First-principles data

[M11] K3NaNb4O12 (Im-3m), -3.6% biaxial strain in the (111) plane: computed band gap = 8.28 eV
[GGA-PBEsol] monoclinic Cr₂Ta₅ (C2/m): computed band gap = 0.00 eV
[LC-ωPBE] trigonal NiRbO₆I (P312), on the lattice of KNiO6I: computed band gap = 8.49 eV
[r2SCAN+D3(BJ)] orthorhombic InCa₂ (Cmcm), at 3 GPa: computed band gap = 0.00 eV
[SCAN+rVV10] Hf2S (P63/mmc), -2.4% uniaxial strain along [1-100]: computed band gap = 0.00 eV
[DFT-LDA] Ge2H7N3O2 (P-1): computed band gap = 3.14 eV
[HSE] rhombohedral SnPbO₃ (R3̄), at 6 GPa: computed band gap = 3.63 eV; vs expt.: SnPbO3 (Fd-3m) at ambient pressure: band gap 2.8 eV (powder, UV-vis diffuse reflectance)
[rev-vdW-DF2] trigonal Hf₅Se₉Te (P3m1), +2% biaxial strain in the (0001) plane, other dimensions held: computed band gap = 0.00 eV
[GGA-PBEsol] full-Heusler Co₂MnSb: computed band gap = 0.00 eV
[DD-RSH-CAM] monoclinic Ti₃ZrO₈ (Pm): computed band gap = 5.21 eV
[vdW-DF-C09] Pd5Ag2Se (I4mm), on the lattice of Pd5Ag2Te: computed band gap = 0.00 eV
[r²SCAN] monoclinic Cr₂InNaO₈ (C2/m): computed band gap = 2.43 eV
[HSE06+D3(BJ)] orthorhombic CuGeO₃, +3% shear strain between [001] and [100]: computed band gap = 3.34 eV; vs expt.: unstrained CuGeO3 (orthorhombic chain germanate, Pmma): band gap 3.5 eV (optical absorption)
[HSE06+D3] triclinic ICl₃ (P1̄), at 1.5 GPa: computed band gap = 2.70 eV
[DD-r2SCANH] triclinic IBr₃ (P1̄), at 2 GPa: computed band gap = 2.01 eV
[HSE] Sc2Ge2Te7 (C2/m): computed band gap = 0.00 eV
[SCAN] orthorhombic Sn₄S₃Te (Amm2): computed band gap = 0.00 eV
[HSE12s] orthorhombic Fe₂ReSi₃ (Cmmm), on the lattice of MnFe2Si3: computed band gap = 0.00 eV
[GGA-PBEsol] hexagonal Ni₃CoSi₂ (P6̄m2): computed band gap = 0.00 eV
[GGA-PBEsol] trigonal NiRu₄Co₅ (P3m1): computed band gap = 0.00 eV
[DD-RSH-CAM] monoclinic C₂H₆Zn (P2₁/c), on the lattice of C2H6Cd: computed band gap = 7.27 eV
[HSE] Ca3Al3Ge2NbO14 (P321), on the lattice of Ca3Al3Si2NbO14: computed band gap = 5.53 eV
[vdW-DF-C09] tetragonal BiFeCu (P4/nmm), -0.8% uniaxial strain along [001]: computed band gap = 0.00 eV
[GGA-PBEsol] tetragonal Cd₂Zn₄NiRe (P4/mmm): computed band gap = 0.00 eV
[HSE06+D3(BJ)] monoclinic C₅H₅Cl₃Ti (P2₁/m), at 2 GPa: computed band gap = 3.72 eV
[MS1] monoclinic V₂Ti₂Si₂C (Cm), at 6 GPa: computed band gap = 0.00 eV
[PBEsol+DMFT] tetragonal AlCuCoRu (P4mm): computed band gap = 0.00 eV
[PBE0@PBE] cubic Rb₂SiF₆ (Fm3̄m), on the lattice of Cs2SiF6: computed band gap = 9.62 eV
[GGA-PBEsol] α-CTa2 (P-3m1), at 2.5 GPa: computed band gap = 0.00 eV; vs expt.: CTa2 (P-3m1) at ambient pressure: band gap 0 eV (a metal, no gap)
[r²SCAN] monoclinic BiCuBaS₃ (P2₁/m), +1.5% uniaxial strain along [010], other dimensions held: computed band gap = 1.04 eV
[RS-DDH] orthorhombic SnLi₈SiO₈ (Amm2): computed band gap = 6.74 eV
[r²SCAN] orthorhombic Cu₃Pd₂Co₂ (Imm2): computed band gap = 0.00 eV